Computed values

MgVBe2 intermetallic (Pmm2); r²SCAN; energy of formation -0.14 eV/atom
Mo4Si (Cmmm); r²SCAN; energy of formation -0.14 eV/atom
MnNbP2O6 (P-6c2); r2SCAN+U+rVV10; energy of formation -2.09 eV/atom
GaSnTaS5 (gallium tin tantalum sulfide) (P-3); r2SCAN+rVV10; energy of formation -0.81 eV/atom
Zr2Fe3Os intermetallic (P63/mmc); r2SCAN+rVV10; energy of formation -0.28 eV/atom
Ca2Fe2TaN5 (calcium iron tantalum nitride) (P1); r²SCAN; energy of formation -0.93 eV/atom
MoSbO5 (Cc); r2SCAN+rVV10; energy of formation -1.84 eV/atom
Mg2NiO3 (magnesium nickel oxide) (P-3m1); r2SCAN+U; energy of formation -2.44 eV/atom
GeTeSe4 (P21/m); r2SCAN+rVV10; energy of formation -0.13 eV/atom
TiV3Pd8 intermetallic (Pmmm); r²SCAN; energy of formation -0.39 eV/atom
YMoSbO7 (P-1); r2SCAN+rVV10; energy of formation -2.38 eV/atom
BaLa2Ga2As4 (barium lanthanum gallium arsenide) (P-1); r²SCAN; energy of formation -1.24 eV/atom
CaSi2P2O2 (Fdd2); r²SCAN; energy of formation -1.76 eV/atom
α-sodium aluminum dioxide; r2SCAN+U; energy of formation -2.86 eV/atom; vs measured: NaAlO2 (Pna21): formation enthalpy -1137.3 kJ/mol (298 K)
NiAlAsSe (P4/nmm); r2SCAN+rVV10; energy of formation -0.35 eV/atom
ZrWSe4 (zirconium tungsten selenide) (P2/m); r2SCAN+rVV10; energy of formation -1.00 eV/atom
Al2GeSiTe6 (P1); r2SCAN+rVV10; energy of formation -0.25 eV/atom
SrCuAsF7 (P21/c); r2SCAN+rVV10; energy of formation -2.74 eV/atom
Mn4Pd2Cu2N (manganese palladium copper nitride) (I4/mmm); r²SCAN; energy of formation -0.38 eV/atom
UReO6 (uranium rhenium oxide) (P21/c); r2SCAN+rVV10; energy of formation -2.48 eV/atom
AuBO2 (P21); r²SCAN; energy of formation -1.55 eV/atom
monoclinic As2Se3 (P21/c); r2SCAN+D4; energy of formation -0.14 eV/atom; vs measured: formation enthalpy -85.9 kJ/mol (at 298 K, by fluorine combustion calorimetry)
Zn3O (zinc oxide) (C2); r²SCAN; energy of formation -0.78 eV/atom
CsBiMoSe5 (P4/nmm); r²SCAN; energy of formation -0.40 eV/atom
HfTi2N4 (hafnium titanium nitride) (C2/m); r²SCAN; energy of formation -1.73 eV/atom
Cu2AsF (P-1); r2SCAN+rVV10; energy of formation -0.72 eV/atom
YRhGaSb3 (yttrium rhodium gallium antimonide) (Cmcm); r2SCAN+rVV10; energy of formation -0.46 eV/atom
ScWCu2C (scandium tungsten copper carbide) (R-3m); r²SCAN; energy of formation -0.10 eV/atom
Ge5C2F2 (P-1); r2SCAN+rVV10; energy of formation -0.66 eV/atom
ZnHfMoO6 (P-1); r²SCAN; energy of formation -2.56 eV/atom
YFeAl intermetallic (Imma); r²SCAN; energy of formation -0.27 eV/atom
Nb2V3Sb4 (C2/m); r²SCAN; energy of formation -0.25 eV/atom